DFT results

crystal	symmetry	case	method	remark	result	experiment
tetragonal BaRu2GeP	I4mm	-	PBEsol	-	bulk modulus 79 GPa	-
triclinic TaMo4	P-1	-	HSE06	-	density of states within about 0.4 eV of the Fermi level 0.379 states/eV per atom	-
monoclinic CsRbLiSb	P21/m	-	r2SCANh	-	calculated band gap 1.76 eV	-
trigonal elemental selenium	P3121	at p = 6 GPa	r2SCAN+rVV10	-	volume 22.1 Å³ per atom	Se (P3121) at ambient pressure: volume = 27.26 Å³/atom (diffraction)
monoclinic CaMnTe2O8	C2/m	-	HSE06	-	net magnetic moment 0.25 μB per atom	-
cubic MnGa	P213	at p = 5 GPa	HSE06	-	calculated band gap 0.00 eV	-
LaInS2	Amm2	-	PBEsol	without LO-TO splitting	highest zone-center phonon frequency 282 cm⁻¹	-
rhombohedral SrBi2S4	R-3m	-	M05	-	calculated band gap 2.84 eV	-